{"compound": "4H-SiC", "system": "-0.5% biaxial strain parallel to (11-20)", "method": "r2SCAN", "softest optical mode frequency at q = 0 (negative if unstable) [cm^-1]": 199.9, "isotropic average of the lattice thermal conductivity tensor at 300 K [W/(m K)]": 430.5, "lattice thermal conductivity perpendicular to the c axis at 300 K [W/(m K)]": 461.8, "lattice thermal conductivity parallel to c (300 K) [W/(m K)]": 367.8, "average lattice thermal conductivity of the isotopically pure crystal at 300 K [W/(m K)]": 487.0, "observed": "SiC (4H, P63mc): thermal conductivity 4.8 W/(cm K) (single crystal, 5e+15 carriers per cm³, in the basal plane, 298 K, n-type, steady-state temperature difference); unstrained SiC (4H, P63mc): thermal conductivity 4.9 W/(cm K) (298 K, high purity), thermal conductivity 345 W/(m K) (single crystal, along c, 300 K, semi-insulating)"}
{"compound": "rhombohedral YCaSeS", "space_group": "R3m", "method": "HSE06", "atomic volume [Å³/atom]": 23.1}
{"compound": "TiMoSi", "space_group": "P4/nmm", "method": "PET-OMat-S (machine-learned potential)", "remark": "doubtful: the cell is unstable against strain in DFT", "C11 [GPa]": 200.7, "C12 [GPa]": 221.3, "C13 [GPa]": 86.90, "C33 [GPa]": 365.7, "C44 [GPa]": 61.54}
{"compound": "PbSnSSe", "space_group": "R3m", "method": "r2SCAN", "remark": "without LO-TO splitting", "highest Γ-point phonon frequency [cm^-1]": 228}
{"compound": "rhombohedral NiPt", "space_group": "R-3m", "method": "r2SCAN+rVV10", "net spin moment [Bohr magnetons per atom]": 0.56, "observed": "NiPt (disordered, Fm-3m): saturation moment per atom 0.25 μB (disordered, vibrating sample magnetometer)"}
{"compound": "BaGa2As2O7", "space_group": "R32", "method": "HSE06", "formation energy from the elements [eV atom⁻¹]": -1.93}
{"compound": "NbInSn", "space_group": "Cmcm", "method": "PBEsol", "remark": "without LO-TO splitting", "highest Γ-point phonon frequency [cm^-1]": 220}
{"compound": "HgMg3O4", "space_group": "P-4m2", "method": "r2SCAN+rVV10", "computed lowest direct bandgap [eV]": 1.131}
{"compound": "triclinic BiInRb2Br4Cl2", "space_group": "P1", "method": "CAM-B3LYP", "highest Γ-point phonon frequency of the simulation cell [cm^-1]": 217.4, "formation energy referenced to the R3 phases of Rb2InBiCl6 and Rb2InBiBr6 [meV per atom]": 1.587}
{"compound": "tetragonal Cu2BaP2", "space_group": "I4/mmm", "method": "MACE-MPA-0 (machine-learned potential)", "softest optical mode frequency at q = 0 (negative if unstable) [cm^-1]": 20.46}
{"compound": "trigonal WSTe", "space_group": "P-3m1", "system": "+0.8% biaxial strain parallel to (0001)", "method": "B1WC", "computed band-gap energy [eV]": 0.93}
{"compound": "InGa3Te2S2", "space_group": "P3m1", "method": "rVV10", "computed band-gap energy [eV]": 0.00}
{"compound": "tetragonal Al2ScN3", "space_group": "I-4m2", "method": "SevenNet-0 (machine-learned potential)", "remark": "without LO-TO splitting", "highest Γ-point phonon frequency [cm^-1]": 720}
{"compound": "rhombohedral Hf3N4", "space_group": "R-3m", "method": "LDA", "atomic volume [Å³/atom]": 11.6, "observed": "Hf3N4 (I-43d): volume 10.75 Å³/atom (diffraction)"}
{"compound": "orthorhombic CdCu2SiS2Se2", "space_group": "Fmm2", "system": "at a pressure of 2 GPa", "method": "mBEEF", "atomic volume [Å³/atom]": 20.4}
{"compound": "Fe2BC", "space_group": "Amm2", "method": "r2SCAN+rVV10", "N(E) within ~0.2 eV of EF [states/eV per atom]": 0.464, "average Fermi velocity [10⁵ m/s]": 3.363, "degree of spin polarisation around EF [%]": -47.36, "max. atomic spin moment ms [μ_B]": 2.714}